Simulation summary

compound  space group  case  theory  remark  result  expt.
C2 Si1 Ta1  P63mc  -  PBE  -  mean density of states in a window of roughly ±0.2 eV centred on EF 0.357 states/eV per atom  -
Al2 Co1 Cu1(110) surface  P4/mmm  slab thickness = 4.0 Å  LDA  -  mean density of states in a window of roughly ±0.2 eV centred on EF 0.848 states/eV per atom  -
C40 VSi2  P6422  -  BLYP  -  mean density of states in a window of roughly ±0.2 eV centred on EF 0.580 states/eV per atom  -
Ca2 Pt1 Zn1(010) surface  Amm2  slab thickness = 8.4 Å  PBE  -  mean density of states in a window of roughly ±0.2 eV centred on EF 0.534 states/eV per atom  -
IrNiSi2  Pmm2  (110) surface, 6.7 Å film  LDA  -  mean density of states in a window of roughly ±0.2 eV centred on EF 0.393 states/eV per atom  -
Ta1 Ti1(110) surface  Pm-3m  slab thickness = 9.3 Å  rev-vdW-DF2  -  mean density of states in a window of roughly ±0.2 eV centred on EF 1.675 states/eV per atom  -
Pb1 Te3 Ti1  R3m  sheet, 1 ML  LDA  -  mean density of states in a window of roughly ±0.2 eV centred on EF 0.549 states/eV per atom  -
Th1 Tl3  -  (111) film, slab thickness of about 11 Å  LDA  doubtful  mean density of states in a window of roughly ±0.2 eV centred on EF 0.448 states/eV per atom  -
Sn  -  (100) film, about 9 Å thick, with Si for the outermost Sn  PBE  -  mean density of states in a window of roughly ±0.2 eV centred on EF 0.620 states/eV per atom  -
Au1 Cu2 Ti1(110) surface  P4/mmm  slab thickness = 4.5 Å  BLYP  -  mean density of states in a window of roughly ±0.2 eV centred on EF 0.914 states/eV per atom; spin polarization near the Fermi level 25.12 %; largest single-site spin moment (m_max) 0.385 Bohr magnetons  -
AlB2-type chromium diboride  -  -  r²SCAN  -  mean density of states in a window of roughly ±0.2 eV centred on EF 0.412 states/eV per atom; Fermi velocity averaged over the Fermi surface 3.643 10⁵ m/s; spin polarization near the Fermi level 58.99 %; largest single-site spin moment (m_max) 2.017 Bohr magnetons  ordered moment = 0.5 μB (for Cr, in a cycloidal order, by neutron scattering, on a very thin sample)
Mo1 W6  R-3  -  PW91  -  mean density of states in a window of roughly ±0.2 eV centred on EF 0.461 states/eV per atom  -
Bi2 Li3 Y1(10-10) surface  P-3m1  slab thickness = 4.0 Å  PBEsol  doubtful  mean density of states in a window of roughly ±0.2 eV centred on EF 0.376 states/eV per atom  -
Bi1 S2 Se2 Ta1  Cm  sheet, 2-layer-thick film  rVV10  doubtful  mean density of states in a window of roughly ±0.2 eV centred on EF 0.255 states/eV per atom  -
Ta2NbC3  Immm  (001) surface, 18.9 Å film  r²SCAN  -  mean density of states in a window of roughly ±0.2 eV centred on EF 0.354 states/eV per atom  -
Bi1 Br2 P2 V1  Pm  -  PBE+D3(BJ)  doubtful  mean density of states in a window of roughly ±0.2 eV centred on EF 0.327 states/eV per atom; spin polarization near the Fermi level 59.99 %  -
Ag2 Ni1 Sn1  P4/nmm  -  r²SCAN  -  mean density of states in a window of roughly ±0.2 eV centred on EF 0.416 states/eV per atom  -
Hf1 Si6 Ta2  C222  -  PBE  -  mean density of states in a window of roughly ±0.2 eV centred on EF 0.210 states/eV per atom  -
Al6 La1 Y1(11-20) surface  P-6m2  slab thickness = 16.1 Å  PBE  -  mean density of states in a window of roughly ±0.2 eV centred on EF 0.427 states/eV per atom  -
Bi1 Br2 Cr1 S2  Pmm2  sheet, 2-layer-thick film  rev-vdW-DF2  doubtful: differences from other cells or methods may come from unequal k-meshes, smearings or other settings  mean density of states in a window of roughly ±0.2 eV centred on EF 0.239 states/eV per atom  -
CoSi2 (cobalt disilicide)  -  (110) film, thickness ≈ 9 Å, W substituted for the outermost Si  r²SCAN  -  mean density of states in a window of roughly ±0.2 eV centred on EF 0.554 states/eV per atom; spin polarization near the Fermi level -14.82 %; largest single-site spin moment (m_max) 0.446 Bohr magnetons  -
As2 Fe2 Rb1(101) surface  I4/mmm  slab thickness = 3.6 Å  PBEsol  -  mean density of states in a window of roughly ±0.2 eV centred on EF 0.653 states/eV per atom; spin polarization near the Fermi level -73.80 %; largest single-site spin moment (m_max) 2.068 Bohr magnetons  -
HfZrSi2  -  (010) film, about 11 Å thick (on the ordered crystal's own axes), with Ta for the outermost Zr  PBEsol  -  mean density of states in a window of roughly ±0.2 eV centred on EF 0.662 states/eV per atom  -
N2 V1 W1(100) surface  Imm2  slab thickness = 8.4 Å  PBEsol  -  mean density of states in a window of roughly ±0.2 eV centred on EF 0.426 states/eV per atom  -